Compound & Symmetry & Case & observed & Method & Remark & Result \\
\hline
ZnMn₂Te₄ & Fd-3m, no. 227 & - & - & PET-OMat-S (machine-learned potential) & - & atomic volume 27.2 Å^3/atom \\
Ti2SiGe & C2/m & -1.2% biaxial strain in the (001) plane & - & DFT-PBE & - & min. optical phonon freq. at Γ (imag. as negative) 72.95 cm^-1 \\
Ti2Se3S & - & sheet, +1.5% biaxial strain in its plane & - & DFT-PBE & - & conduction band minimum below the vacuum level 5.67 eV \\
SiPBr & Ima2, no. 46 & - & - & PET-MAD-S 1.6+D3(BJ) (machine-learned potential) & doubtful: it relaxed to a cell whose proportions differ from the given one's by over 8% & Voigt–Reuss–Hill shear modulus 7.00 GPa; aggregate Young's modulus Y (VRH) 18.09 GPa; Poisson's ratio νH in the Hill approximation 0.292 \\
YSc₂Al₂P₅ & R3m, no. 160 & - & - & DFT-PBE & - & E_form -0.99 eV per atom \\
BaHfO₂ & R3m, no. 160 & - & - & SevenNet-0 (machine-learned potential) & - & Voigt–Reuss–Hill shear modulus 21.13 GPa; aggregate Young's modulus Y (VRH) 58.20 GPa; elastic stiffness c11 129.1 GPa; elastic stiffness c12 98.49 GPa; elastic stiffness c13 38.50 GPa; elastic stiffness c33 117.2 GPa \\
AlB₅As₆ & Amm2, no. 38 & - & - & r2SCAN+D3(BJ) & doubtful & N(E) within ~0.4 eV of EF 0.052 states/eV per atom \\
Mg₄GeSnO₈ & P2/m, no. 10 & - & - & DFT (r2SCAN) & - & harmonic average of the effective mass of holes over crystal directions 1.708 m_0 \\
Tl2AuCoF6 & P-1 & - & - & DFT (r2SCAN) & - & magnetic moment 0.00 Bohr magnetons per atom \\
NbWS₄ & P-6m2, no. 187 & -0.5% biaxial strain in the (0001) plane & - & DFT (LDA) & - & N(E) within ~0.2 eV of EF 0.410 states/eV per atom; strain energy 0.874 meV atom⁻¹; average in-plane normal stress (+ tensile, − compressive) -1.442 GPa \\
rhombohedral silver bismuth selenide & R-3m, no. 166 & - & - & PBE0@PBE & - & computed direct gap Eg,dir 1.678 eV \\
zinc-blende ZnSe & F-43m & -4.5% biaxial strain in the (001) plane, other dimensions held & unstrained ZnSe (zincblende, F-43m): static permittivity 9.2 & DFT-PBE & - & static relative permittivity 9.6 \\
MoB2 & P63/mmc & - & - & MACE-MPA-0 (machine-learned potential) & without LO-TO splitting & highest phonon wavenumber at q = 0 (without LO–TO splitting) 559 cm^-1 \\
gallium selenide & - & 2D sheet & - & DFT-PBEsol & - & E_vac − E_VBM 5.53 eV \\
Sr₂RuSnO₆ & I4/m, no. 87 & - & - & DFT (LDA) & - & computed energy band gap 0.00 eV \\
ScBN2 & R3m & - & - & DFT-PBE & without LO-TO splitting & highest phonon wavenumber at q = 0 (without LO–TO splitting) 976 cm^-1 \\
copper gallium oxide & P4/mmm, no. 123 & - & CuGaO2 (R-3m): density 6.034 g/cm³ (X-ray) & DFT-PBE & - & crystal density 6.578 g/cc; mean nearest-neighbour distance 2.065 Å; a-axis lattice constant 3.178 Å; c-axis lattice parameter 4.130 Å; mean distance between the copper site and the 6 closest atoms 2.187 Å \\
cubic PrO₂ & - & - & - & DFT (LDA) & - & magnetic moment 0.33 Bohr magnetons per atom \\
ordered Si₀.₁₂₅Ge₀.₈₇₅ & P3m1, no. 156 & - & - & optB86b-vdW & - & E_form 0.02 eV per atom \\
Zn₄S₃O & P3m1, no. 156 & +1% biaxial strain in the (0001) plane & - & PBE+D3(BJ) & - & strain energy 1.887 meV atom⁻¹; average in-plane normal stress (+ tensile, − compressive) 1.449 GPa \\
Mn₂PdZn & P4/mmm, no. 123 & - & - & DFT-PBE & not the ground state & bulk modulus K 106 GPa \\
Li₂Ag₂Sn₂Sb₃As & Fmm2, no. 42 & -2.4% biaxial strain in the (100) plane, other dimensions held & - & DFT-PBE & - & strain energy 10.21 meV atom⁻¹; average in-plane normal stress (+ tensile, − compressive) -2.601 GPa \\
NbW2Mo2Si10 & Fmmm & +0.8% biaxial strain in the (100) plane & - & PET-OMAD-S (machine-learned potential) & - & strain energy 2.685 meV atom⁻¹; average in-plane normal stress (+ tensile, − compressive) 3.857 GPa \\
LaIr3Pb2 & P6/mmm & - & - & optB86b-vdW & - & atomic volume 21.3 Å^3/atom \\
MgSnSi₂O₇ & C2, no. 5 & - & - & r2SCAN+D3(BJ) & - & atomic volume 11.2 Å^3/atom \\
YLuSi₂O₇ & C2, no. 5 & - & - & DFT-PBE & - & electron band mass 0.50 m_0 \\
β-gallium nitride & - & - & Knoop hardness 1830 kgf/mm² (zincblende); GaN (P63mc): Poisson's ratio 0.23 (biaxial strain, survey of literature data, x-ray lattice strain), transverse speed of sound 4.444 km/s (single crystal, average of measured single-crystal elastic constants), Debye temperature 653 K (single crystal, from elastic constants, average of measured single-crystal elastic constants); GaN (wurtzite, P63mc): longitudinal speed of sound 8 km/s & DFT-PBE & - & Poisson's ratio νH in the Hill approximation 0.253; Vickers hardness predicted by an empirical model 15.17 GPa; isotropic aggregate VP 7.214 km s⁻¹; shear sound speed (polycrystalline) 4.148 km s⁻¹; Debye temperature from elastic constants 600.7 K \\
InAl₄As₄Sb & Imm2, no. 44 & - & - & MACE-MPA-0 (machine-learned potential) & - & Voigt–Reuss–Hill shear modulus 28.15 GPa; aggregate Young's modulus Y (VRH) 73.91 GPa; Poisson's ratio νH in the Hill approximation 0.313; Vickers hardness predicted by an empirical model 4.251 GPa; isotropic aggregate VP 4.982 km s⁻¹; shear sound speed (polycrystalline) 2.600 km s⁻¹ \\
TiMo₂ReS₈ & Pmm2, no. 25 & +1% biaxial strain in the (010) plane & - & PBE+D3(BJ) & - & a-axis lattice constant 3.218 Å; b-axis length 11.65 Å; c-axis lattice parameter 5.579 Å; crystal density 5.418 g/cc; mean nearest-neighbour distance 2.396 Å; shortest Re nearest-neighbour distance 2.390 Å \\
ordered HfS₀.₂₅Se₁.₇₅ & P3m1, no. 156 & +2% biaxial strain in the (0001) plane, other dimensions held & - & rev-vdW-DF2 & - & computed direct gap Eg,dir 1.286 eV \\
ordered SnS₀.₂₅Se₁.₇₅ & P3m1, no. 156 & - & - & optB88-vdW & - & atomic volume 26.0 Å^3/atom \\
LaScTa₂O₈ & Cm, no. 8 & +1% uniaxial strain along [100] & - & MACE-MPA-0 (machine-learned potential) & - & atomic volume 14.0 Å^3/atom \\